Simulation summary

Compound & Symmetry & System & experimental value & Theory & Cell volume per atom [A^3/atom] \\
\hline
Ta5VIrSb & Pmm2 & - & - & r2SCAN+rVV10 & 17 \\
TiCo2Sn & P4/mmm & +1% (001) biaxial strain & unstrained TiCo2Sn (Fm-3m): volume 14.02 Å³/atom (diffraction) & PBEsol & 14 \\
ZrSO & Pnma & - & ZrSO (P213): volume 15.40 Å³/atom (diffraction) & r2SCAN+D3(BJ) & 16 \\
C10H12N2 & P21/c & at p = 0.5 GPa & C10H12N2 (P21/c) at ambient pressure: volume 9.28 Å³/atom (298 K, diffraction) & rVV10 & 8 \\
In3Bi6SbAs2 & C2/m & - & - & PBEsol & 29 \\
Cu4In2SnSb & Pm & - & - & MACE-MPA-0 (machine-learned potential) & 19 \\
alpha-PbO2-type germanium dioxide & - & - & GeO2 (P42/mnm): volume 9.22 Å³/atom (diffraction) & r2SCAN & 9 \\
Li9BiSb2 & Immm & -0.75% (001) biaxial strain & - & SevenNet-l3i5 (machine-learned potential) & 18 \\
TaCu & Pm-3m & - & - & EAM (force field) & 15 \\
MnPt9Au2 & P4/mmm & - & - & revTPSS & 15 \\
InAl3N4 & Pm & +1% (001) biaxial strain & - & PBEsol & 12 \\
C4H16Cl4FeN2 & P21/c & at p = 1.5 GPa & C4H16Cl4FeN2 (P21/c) at ambient pressure: volume 11.92 Å³/atom (173 K, diffraction) & SevenNet-l3i5+D3(BJ) (machine-learned potential) & 10 \\
Mo2SSe3 & P3m1 & +3% biaxial strain in the (0001) plane & - & rev-vdW-DF2 & 21 \\
lead zinc tungstate & I4/m & at p = 6 GPa & - & r2SCAN & 12 \\
KUO3 & Pm-3m & - & - & r2SCAN & 16 \\
Rb2CaMgSb2 & P-4m2 & +1% [001] uniaxial strain & - & r2SCAN & 38 \\
PbMgPF & P4/nmm & - & - & r2SCAN+rVV10 & 19 \\
ZnHgV2O7 & C2 & ordering with C2 symmetry, 100% of pairs unlike & - & PET-MAD-S 1.6 (machine-learned potential) & 13 \\
Ag2CuAl & P4/mmm & - & - & PBEsol & 15 \\
BeHg3Se2Te2 & Pmm2 & - & - & rSCAN & 29 \\
SrHfF6 & R-3 & - & SrHfF6 (P21/c): volume 15.94 Å³/atom (293 K, diffraction) & r2SCAN & 22 \\
C18H10Cl2O2S2 & P-1 & at p = 2 GPa & C18H10Cl2O2S2 (P-1) at ambient pressure: volume 11.20 Å³/atom (130 K, diffraction) & r2SCAN+D3(BJ) & 10 \\
FeRu4In5 & P4/mmm & - & - & MACE-MPA-0 (machine-learned potential) & 17 \\
scandium oxide & R-3c & - & Sc2O3 (Ia-3): volume 11.92 Å³/atom (diffraction) & LDA & 11 \\
KCd2Zn2As3 & R-3m & - & - & PBEsol & 24 \\
Cu2Bi2O7 & C2/m & - & - & PBEsol & 15 \\
HfPdCu & I4mm & - & - & r2SCAN & 16 \\
V2CuGa & Ama2 & - & - & PBEsol & 13 \\
Li2MgI4 & Imma & - & - & PBEsol & 29 \\
NiAgCu6 & Pmm2 & - & - & MACE-MPA-0 (machine-learned potential) & 13 \\
CoPt3Ni2Si3 & Imm2 & +1.5% [001] uniaxial strain & - & PBEsol & 13 \\
NbMoPtAl5 & Pmm2 & - & - & r2SCAN+SOC & 15 \\